{"formula": "K3CaCe2O6", "sg": "C2/m", "xc": "r2SCAN+U", "shear modulus [GPa]": 42.6, "Young's modulus [GPa]": 108, "Poisson ratio": 0.27, "density [g/cm³]": 4.35, "hydrostatic bulk modulus [GPa]": 75.3, "universal anisotropy index": 0.45}
{"formula": "Fe5Pt4Au", "sg": "P4/mmm", "xc": "DFT (r2SCAN)", "shear modulus [GPa]": 80.8, "Young's modulus [GPa]": 214, "Poisson ratio": 0.32, "density [g/cm³]": 14.8, "hydrostatic bulk modulus [GPa]": 204, "universal anisotropy index": 0.83}
{"formula": "Co(H2PO4)2·2H2O", "sg": "P2_1/c", "xc": "r2SCAN+U+rVV10", "shear modulus [GPa]": 26.4, "Young's modulus [GPa]": 68.0, "Poisson ratio": 0.29, "density [g/cm³]": 2.61, "hydrostatic bulk modulus [GPa]": 47.8, "universal anisotropy index": 0.74}
{"formula": "FePd6Ag", "sg": "P4/mmm", "xc": "DFT (r2SCAN)", "shear modulus [GPa]": 52.7, "Young's modulus [GPa]": 143, "Poisson ratio": 0.36, "density [g/cm³]": 11.2, "hydrostatic bulk modulus [GPa]": 170, "universal anisotropy index": 1.4}
{"formula": "La8Co3Pt", "sg": "P1", "xc": "DFT (r2SCAN)", "shear modulus [GPa]": 12.2, "Young's modulus [GPa]": 32.6, "Poisson ratio": 0.34, "density [g/cm³]": 7.20, "hydrostatic bulk modulus [GPa]": 32.7, "universal anisotropy index": 1.2}
{"formula": "CoNi9Pt2", "sg": "P4/mmm", "xc": "DFT (r2SCAN)", "shear modulus [GPa]": 94.3, "Young's modulus [GPa]": 247, "Poisson ratio": 0.31, "density [g/cm³]": 11.8, "hydrostatic bulk modulus [GPa]": 219, "universal anisotropy index": 0.58}
{"formula": "calcium gallium sulfide", "sg": "Fddd", "xc": "DFT (r2SCAN)", "shear modulus [GPa]": 27.1, "Young's modulus [GPa]": 68.2, "Poisson ratio": 0.26, "density [g/cm³]": 3.31, "hydrostatic bulk modulus [GPa]": 45.7, "universal anisotropy index": 0.83}
{"formula": "ordered Hf0.75Ti0.25O2", "sg": "P-1", "xc": "DFT (r2SCAN)", "shear modulus [GPa]": 87.6, "Young's modulus [GPa]": 228, "Poisson ratio": 0.30, "density [g/cm³]": 8.84, "hydrostatic bulk modulus [GPa]": 178, "universal anisotropy index": 1.0}
{"formula": "V3Sb2", "sg": "C2/m", "xc": "DFT (r2SCAN)", "shear modulus [GPa]": 59.2, "Young's modulus [GPa]": 134, "Poisson ratio": 0.13, "density [g/cm³]": 7.03, "hydrostatic bulk modulus [GPa]": 58.4, "universal anisotropy index": 0.60, "expt.": "V3Sb2 (Fe3Sn2 type, R-3m): density = 7.27 g/cm³ (X-ray density, X-ray diffraction)"}
{"formula": "bixbyite aluminium oxide", "sg": "Ia-3", "xc": "DFT (r2SCAN)", "shear modulus [GPa]": 142, "Young's modulus [GPa]": 354, "Poisson ratio": 0.25, "density [g/cm³]": 3.86, "hydrostatic bulk modulus [GPa]": 235, "universal anisotropy index": 0.05, "expt.": "Al2O3 (R-3c): shear modulus = 163.1 GPa; Al2O3 (phase not stated): Young's modulus = 380 GPa (whisker), Poisson's ratio = 0.24 (ceramic), density = 3.986 g/cm³ (X-ray), bulk modulus = 263 GPa"}
{"formula": "Mg6Ni16Ge7", "sg": "Fm-3m", "xc": "DFT (r2SCAN)", "shear modulus [GPa]": 65.6, "Young's modulus [GPa]": 172, "Poisson ratio": 0.31, "density [g/cm³]": 7.08, "hydrostatic bulk modulus [GPa]": 150, "universal anisotropy index": 0.15}
{"formula": "La2TiRh4Sb3", "sg": "P-4m2", "xc": "DFT (r2SCAN)", "shear modulus [GPa]": 38.6, "Young's modulus [GPa]": 105, "Poisson ratio": 0.36, "density [g/cm³]": 8.67, "hydrostatic bulk modulus [GPa]": 123, "universal anisotropy index": 0.28}
{"formula": "Cu3Ag2Zn4", "sg": "C2/m", "xc": "DFT (r2SCAN)", "shear modulus [GPa]": 29.2, "Young's modulus [GPa]": 81.1, "Poisson ratio": 0.39, "density [g/cm³]": 8.97, "hydrostatic bulk modulus [GPa]": 122, "universal anisotropy index": 6.3}
{"formula": "SrYAgSe2S", "sg": "Cmcm", "xc": "DFT (r2SCAN)", "shear modulus [GPa]": 28.1, "Young's modulus [GPa]": 71.6, "Poisson ratio": 0.28, "density [g/cm³]": 5.33, "hydrostatic bulk modulus [GPa]": 53.2, "universal anisotropy index": 0.40}
{"formula": "Mg2Pt3In2", "sg": "R-3m", "xc": "DFT (r2SCAN)", "shear modulus [GPa]": 48.7, "Young's modulus [GPa]": 129, "Poisson ratio": 0.32, "density [g/cm³]": 11.1, "hydrostatic bulk modulus [GPa]": 118, "universal anisotropy index": 0.14}
{"formula": "Mg2Zn4Ga3", "sg": "P-1", "xc": "DFT (r2SCAN)", "shear modulus [GPa]": 16.2, "Young's modulus [GPa]": 45.0, "Poisson ratio": 0.39, "density [g/cm³]": 5.70, "hydrostatic bulk modulus [GPa]": 68.0, "universal anisotropy index": 3.5}
{"formula": "V2CrFe", "sg": "P4/mmm", "xc": "DFT (r2SCAN)", "shear modulus [GPa]": 96.6, "Young's modulus [GPa]": 229, "Poisson ratio": 0.19, "density [g/cm³]": 6.86, "hydrostatic bulk modulus [GPa]": 122, "universal anisotropy index": 0.21}
{"formula": "Pd2Pt2Sn", "sg": "C2/m", "xc": "DFT (r2SCAN)", "shear modulus [GPa]": 37.2, "Young's modulus [GPa]": 105, "Poisson ratio": 0.41, "density [g/cm³]": 15, "hydrostatic bulk modulus [GPa]": 200, "universal anisotropy index": 1.3}
{"formula": "CsC2N7O6", "sg": "P-1", "xc": "DFT (r2SCAN)", "shear modulus [GPa]": 4.5, "Young's modulus [GPa]": 11.6, "Poisson ratio": 0.29, "density [g/cm³]": 2.46, "hydrostatic bulk modulus [GPa]": 8.9, "universal anisotropy index": 0.96}
{"formula": "aragonite calcium carbonate", "xc": "DFT (r2SCAN)", "shear modulus [GPa]": 38.7, "Young's modulus [GPa]": 99.4, "Poisson ratio": 0.29, "density [g/cm³]": 2.97, "hydrostatic bulk modulus [GPa]": 75.2, "universal anisotropy index": 0.60, "expt.": "shear modulus = 38.8 GPa (aragonite), Young's modulus = 92.6 GPa (aragonite), density = 2930 kg/m³ (orthorhombic, 298 K), bulk modulus = 65.4 GPa (aragonite, powder, 298 K, high-pressure synchrotron X-ray diffraction); CaCO3 (calcite, R-3c): Poisson's ratio = 0.32 (isotropic polycrystalline average)"}
{"formula": "V2AlB6", "sg": "P6/mmm", "xc": "DFT (r2SCAN)", "shear modulus [GPa]": 203, "Young's modulus [GPa]": 475, "Poisson ratio": 0.17, "density [g/cm³]": 4.47, "hydrostatic bulk modulus [GPa]": 230, "universal anisotropy index": 0.31}
{"formula": "MnInCr4Se8", "sg": "F-43m", "xc": "DFT (r2SCAN)", "shear modulus [GPa]": 23.1, "Young's modulus [GPa]": 62.3, "Poisson ratio": 0.35, "density [g/cm³]": 5.32, "hydrostatic bulk modulus [GPa]": 68.7, "universal anisotropy index": 1.3}
{"formula": "TiPd9Bi2", "sg": "P4/mmm", "xc": "DFT (r2SCAN)", "shear modulus [GPa]": 41.3, "Young's modulus [GPa]": 114, "Poisson ratio": 0.37, "density [g/cm³]": 12, "hydrostatic bulk modulus [GPa]": 151, "universal anisotropy index": 0.23}
{"formula": "MgPd4Sn3", "sg": "I4/mmm", "xc": "DFT (r2SCAN)", "shear modulus [GPa]": 24.8, "Young's modulus [GPa]": 69.6, "Poisson ratio": 0.40, "density [g/cm³]": 9.52, "hydrostatic bulk modulus [GPa]": 119, "universal anisotropy index": 0.27}